Calculated properties

| Compound | Symmetry | Method | Result | experiment |
|---|---|---|---|---|
| InSb$_3$Se$_6$ | No. 160 | HSE06 | calculated minimum direct band gap 0.54 eV | - |
| δ′-Ti2N | I41/amd | r2SCAN+DMFT at 600 K with no U on the anions | DMFT optical conductivity integrated up to 0.5 eV, normalized to the band-structure value 95 %; light transmittance τ$_v$ (metal film, thickness 10 nm, DMFT) 25 %; α$_{sol}$ (flat surface, DMFT) 43.4 %; optical absorption coefficient α at λ = 5000 nm (DMFT) 26.3 per μm; reflectance at a wavelength of 5000 nm from dynamical mean-field theory 86 %; E$_g$ from paramagnetic DMFT optics 0.0 eV | - |
| Sn$_2$BeMgAs$_4$ | No. 82 | r2SCAN+rVV10 | net spin moment 0.0 μB per atom | - |
| Zr$_3$Sc$_5$N$_8$ | No. 166 | r2SCAN | Drude plasma frequency calculated with r2SCAN 5.86 eV; r2SCAN resistivity of a square wire of width 8 nm at 300 K 28.5 μΩ cm; electrical resistivity due to phonon scattering at 77 K, calculated with Ziman's formula and the r2SCAN functional 0.51 μΩ cm; electron transport lifetime τ$_{tr}$ at 300 K (Drude model, r2SCAN) 12.1 fs; r2SCAN phonon-limited TCR at 300 K 0.500 % per K; ratio of the resistivity along the least conductive direction to that along the most conductive 1.01 | - |
| In2Te2S | Cc | HSE06 | calculated minimum direct band gap 1.97 eV | - |
| Be$_5$Te$_3$Se$_2$ | No. 119 | Boltzmann equation in r2SCAN | fractional contribution of intermode tunnelling to κ$_{ph}$ at T = 300 K from the phonon Boltzmann equation in r2SCAN 0.26 %; κ$_L$,max/κ$_L$,min at 300 K (r2SCAN, BTE) 1.87; lattice contribution to the thermal conductivity along the least conducting axis at 300 K, calculated by solving the BTE with the r²SCAN functional 22.37 W m⁻¹ K⁻¹; average frequency-normalised phonon linewidth at 300 K (Boltzmann transport, r2SCAN) 0.34 %; r2SCAN direction-averaged lattice thermal conductivity κ$_L$ at 300 K 35.4 W m⁻¹ K⁻¹ | - |
| Os$_7$Sc$_4$Ge$_6$ | No. 229 | r2SCAN | incompressibility 200 GPa | - |
| n = 3 Ruddlesden–Popper Ti$_3$Sr$_4$O$_{10}$ | - | r2SCAN | electronic contribution to the dielectric constant 5.09; min ω$_{opt}$(Γ) 56 cm^-1; highest zone-centre vibrational frequency including the LO shift 751 cm^-1 | electronic permittivity = 4.7 (powder, infrared reflectivity fit) |